Simulation summary

MS2 predicts that BaLaRu2O6 in P4/mmm has a net magnetic moment of 0.30 μB/atom.

PBEsol gives orthorhombic Co3 Cu1 Zr8 in C222 (+0.5% biaxial strain in the (010) plane) a density of states within about 0.4 eV of the Fermi level of 1.209 states/eV per atom, an energy relative to the unstrained cell of 0.309 meV/atom and a mean in-plane stress, positive in tension of 0.494 GPa.

vdW-DF-C09 gives HfTiVSe6 in Cm (+3% uniaxial strain along [010]) a net magnetic moment of 0.13 μB/atom.

HSE06+D3 gives triclinic C18H10Cl2O2S2 in P-1 a calculated band gap of 2.07 eV. Experiment gives C18H10Cl2O2S2 (P-1) an optical gap of 2.08 eV (295 K, optical spectroscopy).